rock salt scandium mononitride
functional: HSE06 hybrid DFT
calculated band gap: 0.91 eV
experiment: band gap = 0.9 eV

CuGaTeS (I212121)
functional: r2SCAN meta-GGA
calculated band gap: 0.68 eV

Sr4(CN2)N2 (Pnma)
functional: HSE06 hybrid DFT
calculated band gap: 2.22 eV

ordered In0.75Ga0.25P (P-43m)
functional: TASK
calculated band gap: 2.03 eV
experiment: In0.75Ga0.25P (P63mc): band gap = 1.6 eV (nanostructure, 10 K, photoluminescence assigned to band-to-band emission)

UCoNi (Imma), no spin
functional: r2SCAN meta-GGA
calculated band gap: 0.00 eV

InAlS3 (P61)
functional: DD-r²SCANH with spin-orbit coupling
calculated band gap: 4.09 eV

Ba3Hf2O7 (I4/mmm)
functional: PBE0
calculated band gap: 5.94 eV

InCr4Se8 (F-43m)
functional: HSE06 hybrid DFT
calculated band gap: 0.00 eV

RhSbS (P213)
functional: DD-r²SCANH with spin-orbit coupling
calculated band gap: 1.29 eV

Mn3AlC (Pm-3m)
functional: r2SCAN meta-GGA
calculated band gap: 0.00 eV

ordered CaSe0.75S0.25 (R3m)
functional: DD-r²SCANH with spin-orbit coupling
calculated band gap: 5.05 eV

Sr3CdO4 (Cmmm)
functional: HSE06 hybrid DFT
calculated band gap: 3.55 eV

Ba2CaRhV2F14 (C2/c)
functional: r²SCAN+U
calculated band gap: 1.64 eV

ZnAlPS (R3m)
functional: HSE06 hybrid DFT
calculated band gap: 3.00 eV

Hf15SiO32 (P1)
functional: HSE06 hybrid DFT
calculated band gap: 5.80 eV

MgGa2Te2Se2 (C2)
functional: HSE06 hybrid DFT
calculated band gap: 2.32 eV